Within vdW-DF-C09, fcc Ir is found to have a C44 of 270.1 GPa, a ν_VRH of 0.242, a polycrystalline longitudinal elastic wave velocity v_l of 5.447 km s⁻¹, a speed of sound (shear waves, polycrystal) of 3.178 km s⁻¹ and a Debye characteristic temperature from elastic data of 433.6 K. In the lab, it shows a C44 of 256 GPa (fcc, 298 K), a Poisson's ratio of 0.26 (fcc, 293 K), a longitudinal speed of sound of 5.32 km/s (polycrystal), a transverse speed of sound of 3050 m/s (fcc) and a Debye temperature of 420 K (calorimetric, fit of specific heat).
Within optB88-vdW, AgZn (Pm-3m) (on the lattice of HfZn) is found to have a C44 of 29.20 GPa and a ν_VRH of 0.398. When unstrained AgZn (Pm-3m) is measured, the C44 is 54.8 GPa (ultrasonic pulse-echo data of Matsuo 1980).
K4AsI (I4/mmm) was studied in PET-OMAD-S (machine-learned potential), where its C44 equals 6.64 GPa.
intermetallic NiCuAl (P3m1) was studied in MACE-MPA-0 (machine-learned potential), where its C44 equals 50.79 GPa.
TiTaO4 (I-4m2) was studied in SevenNet-0 (machine-learned potential), where its C44 equals 31.15 GPa, its ν_VRH equals 0.387, its polycrystalline longitudinal elastic wave velocity v_l equals 5.481 km s⁻¹, its speed of sound (shear waves, polycrystal) equals 2.350 km s⁻¹ and its Debye characteristic temperature from elastic data equals 339.6 K.
Cu3Au-type Pt3Pb was studied in DFT-PBE, where its C44 equals 54.37 GPa, its unscreened plasma energy averaged over polarisation directions equals 2.056 eV, its direction-averaged ρλ equals 36.43 10⁻¹⁶ Ω m², its ν_VRH equals 0.381, its polycrystalline longitudinal elastic wave velocity v_l equals 3.523 km s⁻¹ and its speed of sound (shear waves, polycrystal) equals 1.544 km s⁻¹.
magnesium cobalt oxide (MgCoO2) (P3m1) was studied in PET-OMat-S (machine-learned potential) (remark: not the ground state), where its C44 equals 37.04 GPa.
wurtzite LaN (P63mc) was studied in MACE-MPA-0 (machine-learned potential) (remark: doubtful: it relaxed to a cell whose proportions differ from the given one's by over 8%), where its C44 equals 55.90 GPa, its ν_VRH equals 0.320, its polycrystalline longitudinal elastic wave velocity v_l equals 4.854 km s⁻¹, its speed of sound (shear waves, polycrystal) equals 2.498 km s⁻¹ and its Debye characteristic temperature from elastic data equals 298.7 K. In experiments on LaN (B1, Fm-3m), the Debye temperature is 300 K (calorimetric, computed per mole of metal atoms only, low-temperature specific heat).
body-centered cubic W was studied in DFT-r2SCAN, where its C44 equals 147.1 GPa, its ν_VRH equals 0.293, its polycrystalline longitudinal elastic wave velocity v_l equals 5.290 km s⁻¹, its speed of sound (shear waves, polycrystal) equals 2.860 km s⁻¹ and its Debye characteristic temperature from elastic data equals 379.4 K. Measurements on W (Im-3m) find a C44 of 151 GPa (bcc, single crystal, 298 K), a Poisson's ratio of 0.27 (298 K, typical handbook value, wrought metal), a longitudinal speed of sound of 5220 m/s, or 5.22 km/s (298 K, annealed), a transverse speed of sound of 2.89 km/s (polycrystal, 295 K) and a Debye temperature of 383 K (A2).
Within MACE-MPA-0 (machine-learned potential), MoAg (P-6m2) is found to have a C44 of 37.41 GPa and a ν_VRH of 0.422.
Within PET-MAD-S 1.6 (machine-learned potential), ordered Na0.5Li0.5NbO2 (P-3m1) is found to have a C44 of 65.34 GPa, a ν_VRH of 0.219, a polycrystalline longitudinal elastic wave velocity v_l of 6.787 km s⁻¹, a speed of sound (shear waves, polycrystal) of 4.072 km s⁻¹ and a Debye characteristic temperature from elastic data of 617.5 K.
Within MACE-MPA-0 (machine-learned potential), CrTiHfN3 (P3m1) is found to have a C44 of 122.6 GPa, a ν_VRH of 0.296, a polycrystalline longitudinal elastic wave velocity v_l of 6.640 km s⁻¹, a speed of sound (shear waves, polycrystal) of 3.573 km s⁻¹ and a Debye characteristic temperature from elastic data of 555.4 K.